Simulation summary

With DFT-HSE06, we obtain for sodium hexafluoroantimonate(V) [R-3, no. 148] a calculated electronic band gap of 7.83 eV.

With r2SCAN+U, we obtain for CuF4Mn [P1, no. 1] a calculated electronic band gap of 0.74 eV.

With DFT-HSE06, we obtain for KBBF (potassium beryllium fluoroborate) [R32, no. 155] a calculated electronic band gap of 7.86 eV. In the lab, KBe2(BO3)F2 (R32) shows an optical gap of 8.43 eV (UV absorption edge).

Calculations on BaS3Si [P212121, no. 19] (start: r²SCAN) with GW (G0W0@r2SCAN) yield a calculated electronic band gap of 4.91 eV.

With HSEsol, we obtain for Au3KS2 [P63mc, no. 186] a calculated electronic band gap of 2.86 eV.

With DFT-HSE06, we obtain for Ba4Sr2Ta2O11 [P1] a calculated electronic band gap of 5.15 eV.

With evGW0, we obtain for IIrTe [P3m1, no. 156] a calculated electronic band gap of 1.42 eV.

Calculations on AgBiCs2 [Cmcm, no. 63] with HSE06 with spin-orbit coupling yield a calculated electronic band gap of 1.17 eV.

With DFT-HSE06, we obtain for ThZrO4 [C2/c] a calculated electronic band gap of 6.03 eV.

With DFT-HSE06, we obtain for B2BiO6Sb [P1, no. 1] a calculated electronic band gap of 4.71 eV.

With GW (G0W0@r2SCAN), we obtain for Y2Ti2O5S2 [I4/mmm] a calculated electronic band gap of 2.59 eV. Measurements on Y2Ti2O5S2 (I4/mmm) find a band gap of 1.9 eV (Ruddlesden-Popper type layered perovskite, tetragonal, powder, UV-vis diffuse reflectance spectroscopy).

With DFT-HSE06, we obtain for CsLiO6P2 [I-42m, no. 121] a calculated electronic band gap of 6.64 eV.

Calculations on Ag2BiSe4Y [P3m1, no. 156] with r2SCAN+rVV10 yield a calculated electronic band gap of 0.81 eV.

Calculations on As2CdK4 [R-3m, no. 166] with DFT-HSE06 yield a calculated electronic band gap of 1.28 eV.

With an optimally tuned hybrid with spin-orbit coupling, we obtain for PbZrO3 [R3c] a calculated electronic band gap of 4.00 eV.

Calculations on BaSrPtH6 [Aea2] with DD-r2SCANH with spin-orbit coupling yield a calculated electronic band gap of 2.53 eV.

Calculations on rhombohedral bismuth iodide with r2SCAN+D4 yield a calculated electronic band gap of 2.77 eV. In experiments on it, the optical gap is 1.67 eV (rhombohedral R-3, single crystal).

Calculations on GdIr3Si2 [P6/mmm] with DFT-r2SCAN yield a calculated electronic band gap of 0.00 eV.

With DFT-HSE06, we obtain for Be2GaPTe2 [P3m1] a calculated electronic band gap of 1.45 eV.

With DD-r2SCANH with spin-orbit coupling, we obtain for CuLuSe3Sr [Cmcm, no. 63] a calculated electronic band gap of 2.16 eV.

With DFT-HSE06, we obtain for delafossite CuTaN2 [R-3m] a calculated electronic band gap of 1.51 eV. Experiment gives CuTaN2 (R-3m) a band gap of 1.5 eV (delafossite, powder, diffuse reflectance).

Calculations on B2BaO6Zr [C2, no. 5] with DFT-HSE06 yield a calculated electronic band gap of 4.37 eV.

With DFT-r2SCAN, we obtain for barium hexafluoropalladate [R-3, no. 148] a calculated electronic band gap of 2.63 eV.

Calculations on Cs3Au2N3 [P-3m1] with r2SCAN+rVV10 yield a calculated electronic band gap of 2.51 eV.

Calculations on Br6Nb2Ti [P1, no. 1] with r2SCAN+rVV10 yield a calculated electronic band gap of 0.90 eV.

With DFT-r2SCAN, we obtain for Ba2CoCu2O2S2 [I4/mmm, no. 139] a calculated electronic band gap of 0.92 eV.

With DFT-HSE06, we obtain for H7P3Si4 [R3, no. 146] a calculated electronic band gap of 3.92 eV.

With DFT-HSE06, we obtain for Ag4Li2O3 [C2/m, no. 12] a calculated electronic band gap of 2.04 eV.

Calculations on orthorhombic LaGaO3 [Pnma] with DFT-HSE06 yield a calculated electronic band gap of 5.41 eV. As measured, it has a band gap of 4.4 eV.

Calculations on H4Na2Pd [I4/mmm, no. 139] with r2SCANh yield a calculated electronic band gap of 3.27 eV.

Calculations on AsKLi6Se2 [P4/nmm, no. 129] with DFT-HSE06 yield a calculated electronic band gap of 2.42 eV.

Calculations on ZnSnN2 [Pmc21] with DFT-HSE06 yield a calculated electronic band gap of 1.30 eV.